Calculated properties

CdIn2O4 (P-42m); SevenNet-l3i5 (machine-learned potential) (remark: without LO-TO splitting); highest zone-center phonon: 579 cm⁻¹
W$_{2}$VHf (F-43m), lattice parameters set to NbVW$_{2}$ values; WC; density of states within about 0.2 eV of the Fermi level: 1.134 states/eV per atom; mean Fermi velocity: 5.104 10⁵ m/s
CrRbS$_{2}$ (R3m); DFT (PBEsol); hole mass (harmonic mean over directions): 1.667 m_e; shear modulus (Hill average): 35.02 GPa; Young's modulus (Hill average): 87.96 GPa; elastic constant C11: 108.4 GPa; elastic constant C12: 38.10 GPa; elastic constant C13: 32.75 GPa
Cu$_{4}$AgTi (F-43m); vdW-DF; formation energy: -0.02 eV per atom
V2CO (R3m); WC; density of states within about 0.2 eV of the Fermi level: 0.663 states/eV per atom; mean Fermi velocity: 3.192 10⁵ m/s
AuInTe4 (C2/m), +3% biaxial strain in the (001) plane, other dimensions held; v2-sregTM; density of states within about 0.2 eV of the Fermi level: 0.516 states/eV per atom
Mg$_{5}$Se$_{2}$Te$_{3}$ (I-4m2); MACE-MPA-0 (machine-learned potential) (remark: without LO-TO splitting); highest zone-center phonon: 279 cm⁻¹
GeSi$_{3}$C$_{4}$ (P-4m2), ε = +3% along [001], all other strain components zero; mBJ; calculated smallest direct gap: 2.496 eV
PtTa (Cmcm); EAM (force field); volume: 17.0 Å³ per atom
CuY$_{3}$Mg$_{3}$Si$_{2}$ (P-62m); r2SCAN meta-GGA (remark: doubtful); resistivity from phonons at 300 K (in the basal plane): 106.1 μΩ cm; resistivity from phonons at 300 K (along c): 37.52 μΩ cm; electron-phonon coupling constant λ: 0.138; electrons' mean free path at 300 K: 12.20 nm
ScZr2ZnCu2Al3 (Amm2); DFT (PBEsol); lowest optical phonon at the zone centre (negative if imaginary): 126.6 cm⁻¹
LiNa2SbSeS3 (Cm); HSE06 hybrid DFT; calculated smallest direct gap: 2.731 eV
GaCa$_{2}$SbO$_{6}$ (I4/m); DFT (PBEsol); mean electronic relative permittivity: 4.357; long-wavelength refractive index (mean over directions): 2.087; birefringence (extraordinary less ordinary index): 0.016
CaSnTe2 (P4/mmm), -4.5% biaxial strain in the (001) plane, other dimensions held; PET-OMat-S (machine-learned potential); energy relative to the unstrained cell: 51.29 meV/atom; mean in-plane stress, positive in tension: -6.282 GPa
chalcopyrite CdGeAs$_{2}$; r2SCAN meta-GGA; lattice constant a: 5.981 Å; lattice constant c: 11.30 Å; density: 5.504 g/cm³; mean distance to the nearest neighbour: 2.496 Å; shortest distance from As to its first shell of neighbours: 2.446 Å; longest distance from As to its first shell of neighbours: 2.647 Å; vs lab value: a = 5.943, c = 11.217 Å (chalcopyrite, 298 K), density = 5.6 g/cm³ (chalcopyrite, pycnometric)
Cu$_{2}$GeSe$_{2}$Te (Imm2); r2SCAN+SOC; density of states within about 0.2 eV of the Fermi level: 0.049 states/eV per atom
HP1-SiS2 (P21/c), +1.6% uniaxial strain along [010]; rVV10; calculated smallest direct gap: 3.106 eV
Al2BiSbO8 (Cmmm); r2SCAN meta-GGA; lowest optical phonon at the zone centre (negative if imaginary): 105.6 cm⁻¹
Ge5SSe3Te (R3m); HSE12; calculated smallest direct gap: 0.647 eV
Ta$_{2}$CaO$_{6}$ (P4/mmm); PET-OMat-S (machine-learned potential); volume: 13.8 Å³ per atom; vs lab value: Ta2CaO6 (Pnma): volume = 12.41 Å³/atom (diffraction)
SnPbAuI7 (P1); r2SCAN meta-GGA; lowest optical phonon at the zone centre (negative if imaginary): 18.83 cm⁻¹
Al2PAs (Pmc21), +1.5% uniaxial strain along [100]; HSE06 hybrid DFT; calculated smallest direct gap: 2.315 eV
Ca$_{4}$NBiTe (Cmcm); r2SCAN meta-GGA; hole mass (harmonic mean over directions): 0.272 m_e
CsGeTeS2 (P1); DFT-LDA (remark: doubtful: it includes the strain energy of another functional's geometry); formation energy: -0.60 eV per atom
Li2CdGeSe4 (I-42m); r2SCAN meta-GGA; formation energy: -0.76 eV per atom
Nb$_{2}$NaLiSe$_{6}$ (Pmm2); vdW-DF3-opt2; volume: 28.0 Å³ per atom
perovskite-type TaRbO$_{3}$; SOGGA; volume: 13.0 Å³ per atom; vs lab value: TaRbO3 (C2/m): volume = 16.53 Å³/atom (diffraction)
WMo$_{3}$N$_{2}$ (Pmm2), uniaxial strain ∥ [001]: +2%; MN15-L; calculated band gap: 0.00 eV
Zn$_{3}$Si$_{5}$ (R-3m); MACE-MPA-0 (machine-learned potential); lowest optical phonon at the zone centre (negative if imaginary): -112.0 cm⁻¹
Ta$_{2}$BaO$_{6}$ (P-31m), +0.8% (0001) biaxial strain; PET-OMat-S (machine-learned potential); energy relative to the unstrained cell: 1.704 meV/atom; mean in-plane stress, positive in tension: 2.108 GPa
Hg$_{3}$La$_{2}$Ba (P4/mmm); PET-OMAD-S (machine-learned potential); lowest optical phonon at the zone centre (negative if imaginary): 36.17 cm⁻¹
TiWGe$_{2}$ (P-6m2); PET-OMAD-S (machine-learned potential); volume: 15.7 Å³ per atom